Zn2STe in P3m1 was studied in PBEsol (remark: without LO-TO splitting), where its top optical phonon equals 326 cm-1.

Within HISS+SOC, RbB3S5 in P1 (on the lattice of KB3S5) is found to have a calculated smallest direct gap of 4.069 eV.

In3AlN4 in R-3m was studied in r²SCAN, where its calculated smallest direct gap equals 1.330 eV.

YAgTeSe in Cmm2 was studied in r²SCAN, where its calculated band gap equals 0.99 eV.

ZrNbW2Ge2 in P4mm (lattice parameters set to ZrNbV2Ge2 values) was studied in LDA, where its calculated band gap equals 0.00 eV.

K2CdGeS4 in C2 was studied in WC, where its calculated smallest direct gap equals 2.256 eV.

Within mBJ, half-Heusler ZrIrSb is found to have a calculated smallest direct gap of 1.965 eV. Experiment gives ZrIrSb (F-43m) a smallest direct gap of 1.9 eV (powder, diffuse reflectance).

Sr2LaTaO6 in C2/m was studied in PBEsol, where its hole mass (harmonic mean over directions) equals 3.239 m_e, its shear modulus (Hill average) equals 47.93 GPa, its Young's modulus (Hill average) equals 128.4 GPa, its highest zone-centre vibration of the computed cell equals 766.5 cm⁻¹, its Poisson's ratio (Hill average) equals 0.339 and its longitudinal speed of sound in a polycrystal equals 5.474 km/s.